DFT results

Calculations on Zn$_{3}$HgSSe$_{3}$ [Pm, No. 6] with M06-HF yield a calculated band gap of 6.69 eV.

Calculations on Ti4S5Se2Te [P3m1] (on the lattice of Mo4S5Se2Te) with HSE06+D3(BJ) yield a calculated band gap of 0.00 eV.

Experimentally, unstrained InSe (layered bulk crystal, polytype not specified, R3m) has a band gap of 1.35 eV (optical transmission). With HISS, we obtain for InSe [C2/m] (+1% uniaxial strain along [100]) a calculated band gap of 2.17 eV.

In experiments on unstrained Cu3PSe4 (Pmn21), the band gap is 1.35 eV (optical band gap). With PBEsol, we obtain for Cu3PSe4 [Pmn21] (+1% uniaxial strain along [100]) a calculated band gap of 0.00 eV.

With LDA, we obtain for PtC [R-3m] (on the lattice of PtB) a calculated band gap of 0.00 eV.

Calculations on P$_{2}$TeSe$_{8}$ [C2/m, No. 12] with r2SCAN+D3(BJ) (remark: doubtful: it relaxed to a cell whose proportions differ from the given one's by over 8%) yield a calculated band gap of 0.10 eV.

Calculations on MgCo$_{2}$Cd [P4/mmm, No. 123] with PBEsol+SOC (remark: not the ground state) yield a calculated band gap of 0.00 eV.

Experimentally, unstrained KTa0.5Nb0.5O3 (alloy) has a band gap of 3.6 eV. With r2SCAN+D3(BJ)-ATM, we obtain for K2TaNbO6 [Cm] (-1% uniaxial strain along [001]) a calculated band gap of 2.58 eV.